Simulation summary

1. ordered Ga0.2Al0.8As0.8Sb0.2 (space group I-4m2, tetragonal): PET-OMat-S (machine-learned potential) stiffness matrix element C44 46.15 GPa, isotropic Poisson ratio (VRH) 0.254, theoretical Vickers hardness (Hv, empirical model) 5.464 GPa, polycrystalline longitudinal elastic wave velocity vl 5.236 km/s, shear sound speed (polycrystalline) 3.007 km/s, Debye temperature from elastic constants 340.7 K
2. InFeRh4Al2 (space group P4/mmm): r2SCAN+rVV10 (remark: not the ground state) net spin moment 0.56 Bohr magnetons per atom
3. TaPt2Ni (space group Pmmn, orthorhombic): EAM (force field) (remark: without LO-TO splitting) maximum zone-center phonon frequency (no LO-TO splitting) 221 cm⁻¹
4. Ag5Li3 (space group P4/mmm, tetragonal), pressure: 6 GPa: DFT-PBEsol volume 15.2 A^3/atom
5. RuCo2NiAl4 (space group P4/mmm, tetragonal), biaxially strained by -1.2% in the (100) plane: DFT-HSE06 theoretical energy band gap 0.00 eV
6. CaCuO2 (space group Cmmm, orthorhombic), under uniaxial strain of +1% in the [001] direction: SevenNet-l3i5 (machine-learned potential) strain energy 0.637 meV atom⁻¹, uniaxial tensile stress (negative in compression) 1.676 GPa
7. Ni6BBi2 (space group Fm-3m, cubic), under uniaxial strain of +1% in the [110] direction: PET-OMAD-S (machine-learned potential) volume 12.8 A^3/atom
8. Pb2RuTaO6 (space group P4/mmm, tetragonal), pressure: 10 GPa: TPSS density of states within about 0.2 eV of the Fermi energy 0.246 states/eV per atom, near-EF spin polarization -63.89 %, maximum local spin moment 0.753 μ_B
9. PdPt3Si4 (space group P-1, triclinic), under uniaxial strain of -4.5% in the [100] direction: DFT-r2SCAN density of states within about 0.4 eV of the Fermi energy 0.241 states/eV per atom, strain energy 20.54 meV atom⁻¹, uniaxial tensile stress (negative in compression) -10.04 GPa
10. NaZnSb (sodium zinc antimonide) (space group P4/nmm, tetragonal), biaxially strained by -1.5% in the (001) plane: DFT (LDA) volume 22.1 A^3/atom; vs experiment: unstrained NaZnSb (P4/nmm): volume = 24.61 Å³/atom (diffraction)
11. Mn2Co21B6 (space group Fm-3m, cubic): DFT-PBEsol volume 9.3 A^3/atom
12. Ga4N2AsSb (space group Pmm2, orthorhombic): TM (remark: doubtful: the cell isn't fully relaxed) density of states within about 0.2 eV of the Fermi energy 0.187 states/eV per atom
13. Mn4Pd4Ni (space group I4/mmm, tetragonal): DFT-PBEsol volume 13.7 A^3/atom
14. Sc2MnCuC (space group P4/mmm, tetragonal): DFT-HSE06 (remark: not the ground state) net spin moment 0.59 Bohr magnetons per atom
15. BSe (space group R-3m), at 4 GPa: r2SCAN+D4 conduction-band effective mass 0.32 m_e
16. La4Si2O (space group I4/mmm, tetragonal): BEEF-vdW density of states within about 0.2 eV of the Fermi energy 1.051 states/eV per atom
17. CsRbZnFeH6 (space group P3m1, trigonal): DFT-PBEsol theoretical energy band gap 1.56 eV
18. HCl (hydrogen chloride) (space group Pnma, orthorhombic), pressure: 3 GPa: SCAN theoretical energy band gap 6.31 eV
19. ordered ScSe0.2S0.8 (space group Immm, orthorhombic): DFT-HSE06 theoretical energy band gap 0.00 eV
20. CsAs4N3O6 (space group P6/mmm, hexagonal), under +1.8% shear between [1-100] and [11-20]: DFT-PBEsol strain energy 0.651 meV atom⁻¹, shearing stress (τ) 0.659 GPa
21. RbAlSe2O8 (space group P-3m1, trigonal), pressure: 8 GPa: RS-DDH lowest photon energy hν with α ≥ 10 μm⁻¹ 8.379 eV, optical reflectivity at a wavelength of 589 nm 5.377 %, refractive index n (λ = 589 nm) 1.604, extinction coefficient k at 589 nm 0.000, refractive index n (λ = 193 nm) 1.728, extinction coefficient k at 193 nm 0.000
22. MgPd5In2 (space group I4/mmm): DFT-r2SCAN density of states within about 0.2 eV of the Fermi energy 0.348 states/eV per atom, stiffness matrix element C11 226.3 GPa, stiffness matrix element C12 53.40 GPa, stiffness matrix element C13 119.5 GPa, stiffness matrix element C33 186.0 GPa, stiffness matrix element C44 62.61 GPa
23. NbSbO5 (space group P4/nmm), on the lattice of NbVO5: PET-MAD-S 1.6 (machine-learned potential) polycrystalline shear modulus in the Voigt-Reuss-Hill approximation 29.08 GPa, modulus of elasticity (Hill average) 79.58 GPa, stiffness matrix element C11 181.2 GPa, stiffness matrix element C12 114.0 GPa, stiffness matrix element C13 92.91 GPa, stiffness matrix element C33 85.84 GPa
24. Sn4Se3SC4N4F4 (space group Pm, monoclinic), biaxially strained by -1.5% in the (001) plane: DFT-HSE06 theoretical energy band gap 3.35 eV